Crystal & Symmetry & System & Functional & Remark & Result & measured \\
\hline
cubic CeP$_{12}$Ru$_{4}$ & Im$\bar{3}$, No. 204 & - & optB88-vdW & - & magnetic moment per atom 0.00 μ_B/atom & - \\
tetragonal ErVO$_{4}$ (erbium orthovanadate) & I4$_{1}$/amd, No. 141 & - & vdW-DF2 & - & G (polycrystalline average) 51.2 GPa; tensile modulus (isotropic) 136 GPa; effective isotropic Poisson ratio 0.325; C$_{11}$ 238 GPa; C$_{12}$ 46.7 GPa; C$_{13}$ 81.2 GPa & C11 256.6 GPa (Brillouin scattering), C12 53 GPa (Brillouin scattering), C13 79 GPa (Brillouin scattering) \\
CsCl-type ruthenium aluminide & - & - & B3LYP & - & C$_{33}$ 314 GPa; C$_{44}$ 102 GPa; C$_{66}$ 102 GPa & - \\
diopside (calcium magnesium metasilicate) & C2/c, No. 15 & - & optB86b-vdW & - & K$_{0}$ 112 GPa & bulk modulus 113 GPa (diopside) \\
m-hafnium oxide & - & - & PBE0 & - & heat of formation -3.65 eV per atom & formation enthalpy -1145 kJ/mol (298 K, Barin thermochemical tables) \\
fluorite-type SrCl2 & Fm-3m & - & rVV10 & without LO-TO splitting & highest Γ-point phonon frequency 186 cm-1 & - \\
hexagonal Cr$_{2}$GaC (chromium gallium carbide) & P6$_{3}$/mmc, No. 194 & - & HSE06+D3 & - & G (polycrystalline average) 109 GPa; tensile modulus (isotropic) 252 GPa; effective isotropic Poisson ratio 0.162; C$_{11}$ 280 GPa; C$_{12}$ 81.8 GPa; C$_{13}$ 35.9 GPa & - \\
orthorhombic BaV$_{2}$O$_{6}$·H$_{2}$O & P2$_{1}$2$_{1}$2$_{1}$, No. 19 & - & PBE+U & - & cell volume per atom 14.5 Å^3/atom & - \\
cubic chromium nitride & - & - & DFT-r2SCAN & - & unit-cell parameter a 4.143 Å & a = 4.14 Å (X-ray diffraction) \\
Y-123 (yttrium barium copper oxide) & - & - & r2SCAN+rVV10 & - & unit-cell parameter a 3.809 Å; unit-cell edge length b 3.859 Å; length of lattice vector c 11.550 Å & a = 3.82, b = 3.885, c = 11.676 Å (diffraction, on the paper's own axes) \\
Nd3Ga3Ge2O10S3 & P-62c & on the r2SCAN structure & CAM-B3LYP & 4f levels left out & computed electronic band gap 7.58 eV & - \\
chalcopyrite silver aluminum telluride & - & - & HSEsol & - & heat of formation -0.47 eV per atom & - \\
orthorhombic BFeO$_{4}$Pb & Pnma, No. 62 & - & r2SCAN+rVV10 & - & K$_{0}$ 76 GPa & - \\
orthorhombic BaHgS$_{2}$ & Pmc2$_{1}$, No. 26 & - & HSE06+D3 & - & cell volume per atom 26.8 Å^3/atom & volume 27.86 Å³/atom (296 K, diffraction) \\
Cs2SO4 & Pnma & - & optB88-vdW & - & cell volume per atom 20.0 Å^3/atom & volume 20.13 Å³/atom (diffraction) \\
sillenite Bi$_{12}$GeO$_{20}$ & - & - & DFT-PBEsol & - & static dielectric constant 33.9 & static permittivity 40 \\
RbBO2 & R-3c & - & DFT-PBEsol & - & computed electronic band gap 4.01 eV & - \\
B2 CoTi & - & - & vdW-DF3-opt2 & - & K$_{0}$ 174 GPa & bulk modulus 154 GPa \\
HoAu3 & Pmmn & - & vdW-DF-cx & - & cell volume per atom 19.0 Å^3/atom & volume 19.13 Å³/atom (diffraction) \\
honeycomb sodium iridate & - & - & rVV10 & - & heat of formation -1.39 eV per atom & - \\
RbAuCl4 & C2/c & - & rVV10 & - & unit-cell parameter a 12.205 Å; unit-cell edge length b 5.765 Å; length of lattice vector c 9.859 Å; beta 101.39 deg & b = 5.902 Å (crystal structure determination, on the paper's own axes) \\
tetradymite-type Sb$_{2}$SeTe$_{2}$ & - & - & DFT (LDA) & - & cell volume per atom 29.0 Å^3/atom & volume 30.32 Å³/atom (302 K, diffraction) \\
chalcopyrite silver indium sulfide & - & - & HSE06+D3 & - & unit-cell parameter a 5.831 Å; length of lattice vector c 11.169 Å & a = 5.828, c = 11.19 Å (chalcopyrite, 298 K, low-temperature form) \\
cubic BLi$_{2}$Pt$_{3}$ & P4$_{3}$32, No. 212 & - & r2SCAN+D3 & - & unit-cell parameter a 6.750 Å & a = 6.755 Å \\